Simulation summary

1. Mo₇Ag in P4/mmm, Ag_Mo× center (site 3 of 3), 32-atom simulation cell: r2SCAN+SOC density of states within about 0.4 eV of the Fermi level 0.801 states/eV per atom
2. Ti6ZnAs2 in P-62m: DFT (PBEsol) elastic constant C33 197.1 GPa, elastic constant C44 92.90 GPa, Poisson's ratio (Hill average) 0.266, longitudinal speed of sound in a polycrystal 6.470 km/s, transverse speed of sound in a polycrystal 3.651 km/s, elastic Debye temperature 483.5 K
3. Ga₂Te₅ in I4/m: HSE06 hybrid DFT computed widest gap near the Fermi level 1.630 eV, computed gap between filled and empty levels 1.630 eV; vs observed: Ga2Te5 (I4/m): smallest direct gap 1.36 eV (film, optical absorption corrected for scattering)
4. BaSr₄Ca₄ in I4/mmm, Nᵢ× center, 27-atom host supercell, chemical potentials taken from the elemental phases: PET-OMat-S (machine-learned potential) formation energy -1.8 eV
5. Mo₂CrRuN₄ in P-3m1, Cl_N center (next to 3 Mo and 3 Ru), 1-in-16 replacement: mBEEF density of states within about 0.4 eV of the Fermi level 0.535 states/eV per atom, spin polarisation near the Fermi level -6.59 %, net spin moment of the cell 10.9 μB, largest spin moment on one atom 2.703 μB
6. cubic RbCdF₃, Ag_Cd center, 1-in-7 replacement: DD-RSH-CAM (remark: doubtful: the run may have ended in a false, metastable or unconverged electronic or spin state) computed widest gap near the Fermi level 4.626 eV, computed gap between filled and empty levels 0.000 eV, largest spin moment on one atom 0.636 μB
7. La₂AgBi in P4/mmm, Laᵢ× center, 32-atom host supercell, chemical potentials taken from the elemental phases: r2SCAN meta-GGA formation energy 1.9 eV
8. CaY2Rh9 in C2/m: r2SCAN+D3(BJ)-ATM density of states within about 0.4 eV of the Fermi level 0.940 states/eV per atom